According to r2SCAN, BaSrLaTaO₆ (Cm) (uniaxially strained by -1.5% along [001]) has a volume of 16 A^3/atom. According to PBEsol, Fe₃PtNi₁₂ (P4/mmm) has a volume of 11 A^3/atom. According to OFR2, Ca3Ta2O3S4 (P63) has a volume of 18 A^3/atom. According to r2SCAN, V4ZnC2As (P-6m2) (+0.75% uniaxial strain along [11-20]) has a volume of 12 A^3/atom. At the PBEsol level, V₂MnSn₅Si (C2) (+2.4% (001) biaxial strain) (remark: doubtful) shows a volume of 19 A^3/atom. According to r2SCAN, LaNiRhSn₂ (P4/nmm) (-4.5% (001) biaxial strain) has a volume of 20 A^3/atom. According to rev-vdW-DF2, Ta2VSnSe8 (P3m1) has a volume of 23 A^3/atom. According to HSE06, La₂YBiTe₂ (Imm2) has a volume of 33 A^3/atom. In the lab, unstrained HfFe6Ge6 (P6/mmm) shows a volume of 13.47 Å³/atom (diffraction). According to PBEsol, HfFe6Ge6 (P6/mmm) (-2.4% biaxial strain in the (10-10) plane) has a volume of 13 A^3/atom. According to r2SCAN, ScNb₃C₂P₂ (P3m1) (uniaxially strained by +0.5% along [11̄00]) has a volume of 14 A^3/atom. According to LDA, ZrRuCoGe (F-43m) has a volume of 14 A^3/atom. At the PBEsol level, Y₂Fe₂In (Cmmm) (-1.6% (010) biaxial strain) shows a volume of 20 A^3/atom. At the MACE-MPA-0 (machine-learned potential) level, Cd4Hg2SeTe5 (Cm) shows a volume of 36 A^3/atom. At the r2SCAN level, Ga₇N₂P₅ (I4̄m2) (uniaxially strained by +1.5% along [001]) shows a volume of 17 A^3/atom. According to HSE06, RuBi₂ (Pnnm) has a volume of 23 A^3/atom. According to EAM (force field), Ti7CoCu8 (Pmm2) has a volume of 14 A^3/atom. In the lab, YLiO2 (P21/c) shows a volume of 12.87 Å³/atom (diffraction). At the r2SCAN level, YLiO₂ (P6₃/mmc) shows a volume of 15 A^3/atom. According to HSE06, Y₂Cu₂S₅ (P4₂/m) has a volume of 20 A^3/atom. According to PET-OMat-S+D3(BJ) (machine-learned potential), C₈H₁₂S₄ (P1̄) (at 1.5 GPa) has a volume of 10 A^3/atom. According to SevenNet-l3i5 (machine-learned potential), Ta₂TiMoSi₄ (Pmm2) (uniaxially strained by -1% along [010]) has a volume of 16 A^3/atom. According to HSE12s, Cu₅Al₆ (Immm) has a volume of 14 A^3/atom. According to r2SCAN, Y₆AsBi₃Sb₂ (C2) has a volume of 30 A^3/atom. According to N12, MgHg₇S₄Se₄ (P3m1) (+1.2% (112̄0) biaxial strain) has a volume of 27 A^3/atom. According to PBEsol, RuAsTe (P2₁) has a volume of 19 A^3/atom. According to r2SCAN, ZrNbCrC (P6̄m2) has a volume of 15 A^3/atom. At the r2SCAN level, Ru₂Ni₆Si₃Ge (Pm) (-1% (100) biaxial strain) shows a volume of 12 A^3/atom. At the PBEsol level, Co₅Zn₃ (Cmmm) shows a volume of 11 A^3/atom. At the r2SCAN level, Ge3Sn2SeTe4 (Imm2) (+2% biaxial strain in the (001) plane) shows a volume of 30 A^3/atom. According to r2SCAN, Pb₇SSe₄Te₂ (R3̄m) (uniaxially strained by -0.8% along [112̄0]) has a volume of 30 A^3/atom. According to PBEsol, Li2YbYF8 (I-4) has a volume of 12 A^3/atom. According to r2SCAN, Ti₇Mn₂ (C2/m) (-1.6% (001) biaxial strain) has a volume of 15 A^3/atom. At the r2SCAN level, Hg3Zn2S5 (R3m) (-1% biaxial strain in the (11-20) plane) shows a volume of 23 A^3/atom.